Crystal & Symmetry & Case & Method & Remark & Result & measured \\
\hline
HfZrTi2O8 & Pm & - & r2SCAN & - & enthalpy of formation -3.52 eV/atom & - \\
HfFe2Al & P4/mmm & P4/mmm order with 33% unlike pairs & TM & - & net magnetic moment μ 0.08 μB/atom & - \\
lutetium polonide & Fm-3m & - & r2SCAN & doubtful & volume per atom 29.9 A^3/atom & volume = 29.20 Å³/atom (diffraction) \\
YSc3Ru6Ni2 & R3m & - & PET-OMat-S (machine-learned potential) & - & enthalpy of formation -0.38 eV/atom & - \\
AgCuAl3 & Imm2 & on the lattice of NiCuAl3 & WC & - & calculated electronic band gap 0.00 eV & - \\
SnHg3S4 & I-42m & - & r2SCAN & doubtful: it includes the strain energy of another functional's geometry & energy relative to the ordered I-42m structure -0.002 meV atom⁻¹ & - \\
Au2CuGa & Fm-3m & - & PET-MAD-S 1.6 (machine-learned potential) & - & enthalpy of formation -0.09 eV/atom & - \\
Pb2Pt2SSe3 & P4mm & - & r2SCAN & - & calculated electronic band gap 0.00 eV & - \\
ordered Sn1.5Ge3.5C & Cm & - & TPSS & - & DOS within ~0.4 eV of EF 0.308 states/eV per atom & - \\
Ba4Ir4Ga2SiGe & I4mm & - & r2SCAN & doubtful & c-axis lattice parameter 17.52 Å & - \\
Ge3Si6C & R3m & - & PET-OMAD-S (machine-learned potential) & - & lowest optical phonon frequency at Γ (imaginary shown as negative) 56.23 1/cm & - \\
Ti2GaC & R3m & +2% uniaxial strain along [1-100], other dimensions held & HSE06 & - & calculated electronic band gap 0.00 eV & - \\
RbVCl6 & C2/m & - & rSCAN & doubtful: it includes the strain energy of another functional's geometry & enthalpy of formation -1.46 eV/atom & - \\
MgCdZnSe3 & P63mc & - & r2SCAN & - & hole conductivity effective mass (directional harmonic mean) 0.516 m0 & - \\
Tl5HF4 & C2/m & on the lattice of Cs5HF4 & HSE06 & - & calculated electronic band gap 2.57 eV & - \\
SnSi4C7 & Amm2 & on the lattice of GeSi4C7 & r²SCAN+rVV10 & - & calculated electronic band gap 0.00 eV & - \\